DFT results

W3Ir (Pm-3n); r2SCAN meta-GGA; atomic volume: 16 A^3/atom
monoclinic Ga2S3 (No. 9), Sb substitutional on Ga (site 1 of 2), sublattice concentration 1/24; r2SCAN meta-GGA; substitution energy: 2.4 eV
BaHSeBr (No. 36); HSE06 hybrid DFT; computed VBM–CBM gap: 4.1 eV
BaAlGa3O7 (P63); HSE06 hybrid DFT; atomic volume: 12 A^3/atom
ZrBr2 (R-3); r2SCAN meta-GGA; atomic volume: 28 A^3/atom
Mg3Zn2In (No. 123), (110) surface plane, 9.2 Å thick film; HISS; WF: 3.8 eV
ordered SnGe1.5Si0.5N4 (No. 44), neutral vacant Sn site, 28-atom supercell, referenced to the pure elements; HSE06 hybrid DFT (remark: doubtful: it includes the strain energy of another functional's geometry); formation energy E_f: 6.9 eV
ordered Zr0.75Ti0.25S2, ultrathin sheet; GGA-PBEsol; VBM depth below vacuum: 6.2 eV
Ni3Cu3Sn2 (Pmmm), neutral Ni vacancy (next to 6 Cu, 2 Ni and 4 Sn), 32-atom cell, from the pure elements; GGA-PBEsol; formation energy E_f: 0.6 eV
La3Ir3Ga2 (Cmcm); PET-OMat-S (machine-learned potential); G_VRH: 20.47 GPa; Young's modulus E in the Hill approximation: 56.73 GPa; Poisson's ratio (Hill): 0.386; vL (polycrystal): 3.256 km s⁻¹; speed of sound (shear waves, polycrystal): 1.403 km s⁻¹; Debye temperature from elastic constants: 166.9 K
WRhPt3Ni (No. 63); r2SCAN meta-GGA; cell parameter a: 2.750 Å; lattice constant b: 14.09 Å; lattice constant c: 8.871 Å; theoretical density: 17.98 g/cm^3; average nearest-neighbor distance ⟨dNN⟩: 2.666 Å; shortest nearest-neighbor distance: 2.652 Å
CaCu2Si (No. 166); PET-OMat-S (machine-learned potential); elastic stiffness constant C44: 19.77 GPa; Poisson's ratio (Hill): 0.259; vL (polycrystal): 5.281 km s⁻¹; speed of sound (shear waves, polycrystal): 3.010 km s⁻¹; Debye temperature from elastic constants: 380.0 K
La2InGa (P4/mmm), (110) surface, 8.0 Å film; GGA-PBEsol; average DOS within approximately ±0.2 eV of the Fermi level: 1.050 states/eV per atom
orthorhombic ZnGeN2 (No. 33), (010) surface plane, 6.4 Å thick film; vdW-DF-cx; E_vac − E_CBM: 4.2 eV
FeSi-type RuSi; MVS; computed largest gap near EF: 0.287 eV; computed HOMO-LUMO gap: 0.287 eV [experiment: band gap 0.26 eV (electrical transport)]
ordered HfTa0.5Nb0.5O4 (No. 35); SevenNet-l3i5 (machine-learned potential); enthalpy of formation: -3.0 eV atom⁻¹
Sn5Ge3Si4 (No. 6), P substitutional on Sn (site 5 of 5), sublattice concentration 1/10; r2SCAN+rVV10+SOC (remark: doubtful: it includes the strain energy of another functional's geometry); substitution energy: 0.2 eV
ordered W0.75Mo0.25S1.25Te0.75 (No. 6), N substitutional on S (site 4 of 5), sublattice concentration 1/10; r2SCAN+D3(BJ)-ATM; substitution energy: 1.3 eV
MgLa2GeO6 (R-3), C substituting for O, 8.33% C; DD-RSH-CAM; computed largest gap near EF: 2.719 eV; computed HOMO-LUMO gap: 2.719 eV; total spin moment ms of the cell: 2 μ_B; maximum local spin moment: 1.061 μ_B
Mo4C3Si (No. 25), neutral interstitial N, 32-atom supercell, referenced to the pure elements; r2SCAN meta-GGA; formation energy E_f: 1.7 eV
Ta2Pt9Ag (P4/mmm), neutral Pt vacancy (site 1 of 4), 24-atom cell, from the pure elements; SCAN+rVV10 (remark: doubtful: it includes the strain energy of another functional's geometry); formation energy E_f: 1.6 eV
HgIn4P4S (R3m); PET-MAD-S 1.6 (machine-learned potential) (remark: without LO-TO splitting); highest-frequency Γ mode without LO–TO splitting: 342 cm^-1
TlAu3O6 (No. 12), ultrathin sheet, number of layers: 2; r2SCAN+rVV10; computed VBM–CBM gap: 1.7 eV
NbMo4Pt2Cu (P-4m2); PBEsol+DMFT; largest long-lived d-shell local moment in the paramagnetic state: 0.120 μ_B; instantaneous d-shell moment (maximum over sites): 1.782 μ_B
Y2RuNi3Ga4 (P-4m2), Zn substituting for Ga (site 2 of 3), 1 in 16; HSE06 hybrid DFT; average DOS within approximately ±0.4 eV of the Fermi level: 0.410 states/eV per atom
Sc2Ir5P2 (No. 123), Au substitutional on Ir (14-fold site), sublattice concentration 1/20; GGA-PBEsol; average DOS within approximately ±0.4 eV of the Fermi level: 0.328 states/eV per atom
FeCoPt2 (No. 8); SevenNet-l3i5 (machine-learned potential); G_VRH: 70.09 GPa; Young's modulus E in the Hill approximation: 193.3 GPa; Poisson's ratio (Hill): 0.379; vL (polycrystal): 4.813 km s⁻¹; speed of sound (shear waves, polycrystal): 2.124 km s⁻¹; Debye temperature from elastic constants: 299.8 K
Sc2RuAgC (No. 123), Fe substitutional on Ru, sublattice concentration 1/6; r2SCAN+rVV10 (remark: doubtful); substitution energy: 0.6 eV
Nb5Te4 (No. 87), Ge substitutional on Nb (12-fold site), sublattice concentration 1/15; r2SCAN meta-GGA (remark: doubtful: the cells may differ in a second way, such as a distortion that only some of them made, so their differences needn't come from the stated change); cell parameter a: 10.48 Å; lattice constant c: 3.925 Å; ⟨d⟩ from the doped site to its 12 NNs: 2.869 Å; change in average atomic volume: 7.836 %
ordered Mg0.25Hg0.75S (No. 215); HSE12; hole effective mass (harmonic mean over directions): 0.353 m_0
SiGe (Pnnm), Sb substituting for Ge, 1 in 16; r2SCAN meta-GGA; substitution energy: 1.2 eV
PtCuAl6 (No. 47), Cd substitutional on Al (site 1 of 3), sublattice concentration 1/24; r2SCAN+D3(BJ)+SOC; average DOS within approximately ±0.4 eV of the Fermi level: 0.349 states/eV per atom